Calculations on tetragonal AgInGeS4 [I-4] with r²SCAN+rVV10 (remark: without LO-TO splitting) yield a maximum zone-center phonon frequency (no LO-TO splitting) of 393 1/cm.
Calculations on monoclinic CrH2P3O10·2H2O [P2/c] with r²SCAN+U+rVV10 (remark: has imaginary modes; without LO-TO splitting) yield a maximum zone-center phonon frequency (no LO-TO splitting) of 3736 1/cm.
Calculations on cubic ordered InSb0.125As0.875 [F-43m] with r²SCAN+rVV10 (remark: without LO-TO splitting) yield a maximum zone-center phonon frequency (no LO-TO splitting) of 216 1/cm.
With DFT-r2SCAN, we obtain for hexagonal Mg3Au [P6_3/mmc] (remark: has imaginary modes; without LO-TO splitting) a maximum zone-center phonon frequency (no LO-TO splitting) of 296 1/cm.
With DFT-r2SCAN, we obtain for AgScO2 [P63/mmc] (remark: without LO-TO splitting) a maximum zone-center phonon frequency (no LO-TO splitting) of 674 1/cm.
With DFT-r2SCAN, we obtain for cubic NiAlCr4S8 [F-43m] (remark: without LO-TO splitting) a maximum zone-center phonon frequency (no LO-TO splitting) of 421 1/cm.
With DFT-r2SCAN, we obtain for Pd5AgP [P4/mmm] (remark: without LO-TO splitting) a maximum zone-center phonon frequency (no LO-TO splitting) of 317 1/cm.
Calculations on orthorhombic Na2Mg2FeH8 [Pbam] with DFT-r2SCAN (remark: without LO-TO splitting) yield a maximum zone-center phonon frequency (no LO-TO splitting) of 1841 1/cm.
Calculations on tetragonal Y3C4 [P4/mnc] with DFT-r2SCAN (remark: without LO-TO splitting) yield a maximum zone-center phonon frequency (no LO-TO splitting) of 1675 1/cm.
Calculations on monoclinic GaTeS3 [P2_1/c] with r²SCAN+rVV10 (remark: without LO-TO splitting) yield a maximum zone-center phonon frequency (no LO-TO splitting) of 409 1/cm.
Calculations on tetragonal BaCuSi4O10 [P4/ncc] with DFT-r2SCAN (remark: without LO-TO splitting) yield a maximum zone-center phonon frequency (no LO-TO splitting) of 1291 1/cm.
Calculations on Fe2WO6 [Pbcn] with r²SCAN+U (remark: without LO-TO splitting) yield a maximum zone-center phonon frequency (no LO-TO splitting) of 848 1/cm.
With r²SCAN+rVV10, we obtain for tetragonal K4ZrTe4 [P4_2/nmc] (remark: without LO-TO splitting) a maximum zone-center phonon frequency (no LO-TO splitting) of 240 1/cm.
When NaV2O5 (Pmmn) is measured, the highest zone-centre phonon is 970 cm⁻¹ (alpha' high-temperature orthorhombic, single crystal, 300 K, polarized Raman scattering). With r²SCAN+U, we obtain for alpha′-NaV2O5 (remark: has imaginary modes; without LO-TO splitting) a maximum zone-center phonon frequency (no LO-TO splitting) of 1008 1/cm.
Calculations on Ba(ClO4)2 [Fddd] with DFT-r2SCAN (remark: without LO-TO splitting) yield a maximum zone-center phonon frequency (no LO-TO splitting) of 1207 1/cm.
Calculations on triclinic C6H12Li2O12S2 [P-1] with r²SCAN+rVV10 (remark: without LO-TO splitting) yield a maximum zone-center phonon frequency (no LO-TO splitting) of 3678 1/cm.